First-principles data

With r2SCAN meta-GGA, we obtain for Na3LiZn2S4 (space group Imm2) a mean electron effective mass of 0.26 electron masses.

With DFT (PBE), we obtain for a sheet of InGe2SbS5 (biaxially strained in plane by +3.6%) a mean electron effective mass of 0.25 electron masses.

Calculations on M'-type TaLuO4 (uniaxial strain ∥ [010]: +1%) with DFT (PBEsol) yield a mean electron effective mass of 1.92 electron masses.

Calculations on rhombohedral InAlO3 (space group #161) with DFT (PBEsol) yield a mean electron effective mass of 0.28 electron masses.

Calculations on monoclinic ordered Ga0.4Al0.6Sb (space group #8) with PBEsol+D3 yield a mean electron effective mass of 0.04 electron masses.

With DFT (PBE), we obtain for K2SnSe3 (space group P-1) a mean electron effective mass of 0.36 electron masses.

With PBE+D3(BJ), we obtain for orthorhombic ordered W0.75Mo0.25Se1.5Te0.5 (space group #25) (+1.8% shear, axes [010] and [001]) a mean electron effective mass of 0.65 electron masses.

Calculations on HfTiO4 (space group Pnc2) (+2.4% biaxial strain in the (001) plane, other dimensions held) with DFT (PBE) yield a mean electron effective mass of 1.99 electron masses.

Calculations on Li2TaNbO6 (space group R3) (+0.8% biaxial strain in the (0001) plane) with DFT-LDA (remark: doubtful) yield a mean electron effective mass of 1.14 electron masses.

Calculations on monoclinic ordered NaCl0.6I0.4 (space group #12) (ε_biax = +1% in the (001) plane) with DFT (PBE) yield a mean electron effective mass of 0.35 electron masses.

Calculations on tetragonal TiSrO3 (space group #99) (ε_biax = -0.8% in the (001) plane) with DFT (PBEsol) yield a mean electron effective mass of 0.55 electron masses. In the lab, TiSrO3 (Pm-3m) shows an electron mass of 1.5 mₑ (a cyclotron mass, at a low temperature, by quantum oscillations, on electron-doped single crystals).

With r2SCAN meta-GGA, we obtain for CdHgZn3S5 (space group R3m) (-1.6% biaxial strain in the (0001) plane) a mean electron effective mass of 0.16 electron masses.

Calculations on cubic ordered Mg2Sn0.5Si0.5O4 (space group #216) (ε_biax = -1.5% in the (001) plane) with PBE+D3(BJ) yield a mean electron effective mass of 0.33 electron masses.

Calculations on monoclinic AlGa2Sc3N6 (space group #12) with DFT (PBEsol) yield a mean electron effective mass of 0.45 electron masses.

With DFT (PBE), we obtain for PbGeTi2O6 (space group I4mm) (-3% biaxial strain in the (001) plane, other dimensions held) (remark: doubtful) a mean electron effective mass of 1.35 electron masses.

With DFT (PBE), we obtain for beta-Si3N4 (space group #176) (ε_biax = +1% in the (0001) plane) (remark: doubtful) a mean electron effective mass of 0.76 electron masses. In the lab, Si3N4 (amorphous) shows an electron mass of 0.5 m_e (film, approximate value).

With DFT-LDA, we obtain for rhombohedral ordered KTa0.5Nb0.5O3 (space group #160) (remark: doubtful) a mean electron effective mass of 0.49 electron masses.

With DFT (PBEsol), we obtain for a sheet of ordered W0.5Mo0.5Se2 (biaxially strained in plane by +1%) (remark: doubtful) a mean electron effective mass of 0.42 electron masses.

Calculations on MnTe (space group Cmc21) (+0.75% uniaxial strain along [010]) with vdW-DF2 (remark: doubtful: the k-points may have missed a band edge, or a crossing of bands) yield a mean electron effective mass of 1.74 electron masses.

With DFT-LDA, we obtain for hexagonal MoSSe (space group #186) (uniaxial strain ∥ [1-100]: +1.6%) (remark: doubtful) a mean electron effective mass of 0.54 electron masses.

With mBJ, we obtain for monoclinic ordered Ga0.2Al0.8As (space group #8) (uniaxial strain ∥ [001]: -1%) (remark: doubtful) a mean electron effective mass of 0.37 electron masses.

With DFT (PBE), we obtain for orthorhombic Zn6MgO7 (space group #44) (ε_biax = +3% in the (001) plane) a mean electron effective mass of 0.16 electron masses.

Calculations on tetragonal SnTiPb2O6 (space group #123) (under an applied pressure of 2.5 GPa) with DFT (PBE) (remark: doubtful) yield a mean electron effective mass of 0.74 electron masses.

Calculations on W3MoO12 (space group P4) (-1.2% biaxial strain in the (100) plane) with DFT (PBEsol) (remark: doubtful) yield a mean electron effective mass of 0.24 electron masses.

Calculations on trigonal ordered Cd0.5Zn0.5Se (space group #156) (under an applied pressure of 6 GPa) with DFT (PBEsol) yield a mean electron effective mass of 0.09 electron masses.

With r2SCAN+D4, we obtain for a sheet of BiSbSe3 (biaxially strained in plane by +2.25%) a mean electron effective mass of 0.12 electron masses.

With WC, we obtain for LiScSe2 (space group Pna21) (on the lattice of LiInSe2) a mean electron effective mass of 2.85 electron masses.

With DFT (PBE), we obtain for hexagonal Ti3Si3N8 (space group #174) a mean electron effective mass of 1.22 electron masses.

Calculations on B6N5P (space group Cm) (+1% biaxial strain in the (010) plane) with r2SCAN+D3(BJ)-ATM yield a mean electron effective mass of 0.45 electron masses.

With r2SCAN meta-GGA, we obtain for trigonal ordered Al0.25Ga0.75N (space group #156) a mean electron effective mass of 0.22 electron masses.

With DFT (PBE), we obtain for trigonal Al3ScO6 (space group #164) (under an applied pressure of 4 GPa) a mean electron effective mass of 1.91 electron masses.

With DFT (PBE), we obtain for orthorhombic SnTeO4 (space group #62) a mean electron effective mass of 1.00 electron masses.